NaTiF4 (Pbcn): theory against experiment

Volume
- lab: 13.21 Å³/atom (diffraction)
- calculated, r2SCAN+U+rVV10: 12.98 Å³/atom
- calculated, DFT-r2SCAN: 13.11 Å³/atom
- calculated, r2SCAN+U: 13.2 Å³/atom